{"formula": "Nb2RuAg", "sg": "P4/mmm", "xc": "MS-PBEl", "electronic DOS in a window of about ±0.2 eV centered on the Fermi energy [states/eV per atom]": 0.773, "Fermi velocity averaged over the Fermi surface [10⁵ m/s]": 4.980}
{"formula": "AgPd2Sn", "sg": "P4mm", "xc": "r2SCAN-L", "electronic DOS in a window of about ±0.2 eV centered on the Fermi energy [states/eV per atom]": 0.474}
{"formula": "Mo (molybdenum)", "sg": "Im-3m", "xc": "r²SCAN", "electronic DOS in a window of about ±0.2 eV centered on the Fermi energy [states/eV per atom]": 0.568, "Fermi velocity averaged over the Fermi surface [10⁵ m/s]": 8.395, "direction-averaged Drude plasma frequency [eV]": 8.683, "mean ρ_0 × λ over crystal directions [10⁻¹⁶ Ω m²]": 6.236, "lab value": "plasma energy = 5.78 eV (from infrared Drude fit, optical); Mo (Im-3m): product of resistivity and mean free path = 6.2 10⁻¹⁶ Ω m² (film, 295 K, by Fuchs' model, Fuchs-Sondheimer fit of resistivity against thickness)"}
{"formula": "Cd9Li", "sg": "P4/mmm", "xc": "AM05", "electronic DOS in a window of about ±0.2 eV centered on the Fermi energy [states/eV per atom]": 0.342}
{"formula": "NbPt2Zn3", "sg": "P4/mmm", "xc": "HSE12s", "electronic DOS in a window of about ±0.2 eV centered on the Fermi energy [states/eV per atom]": 0.228}
{"formula": "SnGe4C", "sg": "I-4m2", "case": "at 2 GPa", "xc": "PBEsol", "electronic DOS in a window of about ±0.2 eV centered on the Fermi energy [states/eV per atom]": 0.246}
{"formula": "Mg2Pd3Sn2", "sg": "R3m", "xc": "OFR2", "electronic DOS in a window of about ±0.2 eV centered on the Fermi energy [states/eV per atom]": 0.384}
{"formula": "WAl4", "sg": "I4/m", "xc": "LDA", "electronic DOS in a window of about ±0.2 eV centered on the Fermi energy [states/eV per atom]": 0.508}
{"formula": "TaTiC2", "sg": "P4/mmm", "xc": "WC", "electronic DOS in a window of about ±0.2 eV centered on the Fermi energy [states/eV per atom]": 0.301, "Fermi velocity averaged over the Fermi surface [10⁵ m/s]": 6.782}
{"formula": "Ca2Rh", "sg": "I4/mmm", "xc": "optB88-vdW", "electronic DOS in a window of about ±0.2 eV centered on the Fermi energy [states/eV per atom]": 0.551, "Fermi velocity averaged over the Fermi surface [10⁵ m/s]": 5.452, "direction-averaged Drude plasma frequency [eV]": 4.629, "Drude ħω_p (ab-plane component) [eV]": 4.577, "unscreened plasma frequency along c [eV]": 4.732, "mean ρ_0 × λ over crystal directions [10⁻¹⁶ Ω m²]": 15.34}
{"formula": "W4NbC5", "sg": "Amm2", "xc": "PBEsol", "electronic DOS in a window of about ±0.2 eV centered on the Fermi energy [states/eV per atom]": 0.335, "shear modulus (VRH average) [GPa]": 248.2, "Hill-averaged Young's modulus [GPa]": 611.9, "Poisson's ratio from the Hill-averaged bulk and shear moduli": 0.233, "longitudinal sound velocity v_l (polycrystalline) [km/s]": 7.112, "polycrystalline shear wave velocity [km/s]": 4.198}
{"formula": "WC-type ZrSe", "xc": "TM", "electronic DOS in a window of about ±0.2 eV centered on the Fermi energy [states/eV per atom]": 0.103}